When bismuth trioxide (Bi2O3) [Fdd2] is calculated with HSEsol, the calculated energy band gap is 2.27 eV. As measured, Bi2O3 (phase not stated) has a band gap of 2.8 eV (300 K, direct).

When Ge2SiTi3 [P63/mmc] is calculated with GGA-PBEsol, the calculated energy band gap is 0.00 eV.

When Co3GePdSi [Pmma] is calculated with GGA-PBEsol, the calculated energy band gap is 0.00 eV.

When cadmium metasilicate (CdSiO3) [Pmn21] (at 2 GPa) is calculated with GGA-PBE, the calculated energy band gap is 1.73 eV. As measured, CdSiO3 (P21/c) at ambient pressure has a band gap of 5.1 eV (powder, 10 K, synchrotron UV-VUV luminescence excitation edge).

When B2Be3O6 [P42/mnm] (-3% uniaxial strain along [100]) is calculated with TASK, the calculated energy band gap is 10.16 eV.

When GeO5Sb2 [Cmc21] (+2.25% shear strain between [100] and [001]) is calculated with GGA-PBE, the calculated energy band gap is 2.24 eV.

When ordered Cd0.5Zn0.5Se [P-4m2] (+3% biaxial strain in the (001) plane) is calculated with AM05, the calculated energy band gap is 0.76 eV. In the lab, unstrained Cd0.5Zn0.5Se (alloy, F-43m) shows a band gap of 2.1 eV (experimental value quoted from Adachi's 2009 compilation).

When GeIr3Si3Ti [Pm] is calculated with GGA-PBEsol, the calculated energy band gap is 0.00 eV.

When ordered W0.25Mo0.75Te2 [Pmm2] (+2% uniaxial strain along [100]) is calculated with HSE06@PBE, the calculated energy band gap is 1.08 eV.

When K2NiF4-type Ca2SiO4 [I4/mmm] (+2% biaxial strain in the (110) plane) is calculated with HSE06@PBE, the calculated energy band gap is 6.34 eV.

We ran HSE06@PBE on gallium(III) phosphide (GaP) [Pa-3] and found that its calculated energy band gap is 0.87 eV. Measurements on GaP (phase not stated) find a band gap of 2.25 eV (300 K, thermal band gap).

We ran GGA-PBE on SnWO5 [I4mm] (at 1.5 GPa) and found that its calculated energy band gap is 2.17 eV.

We ran HSE on zinc-blende Si0.5Ge0.5 and found that its calculated energy band gap is 1.12 eV. In the lab, Si0.5Ge0.5 (alloy, amorphous) shows an optical gap of 1.45 eV (film, hydrogenated a-Si,Ge:H, about 50 at.% Ge, glow discharge, Tauc plot).

We ran GGA-PBE on C2Hf2N3Ti3 [Cm] (-4.5% biaxial strain in the (010) plane) and found that its calculated energy band gap is 0.00 eV.

When zirconium(IV) sulfide (ZrS2) [P-3m1] (-0.5% biaxial strain in the (0001) plane) is calculated with LDA, the calculated energy band gap is 0.50 eV. When unstrained ZrS2 (1T octahedral layered, P-3m1) is measured, the band gap is 1.68 eV.

When Ni3RuSi4 [Pm] is calculated with r²SCAN, the calculated energy band gap is 0.00 eV.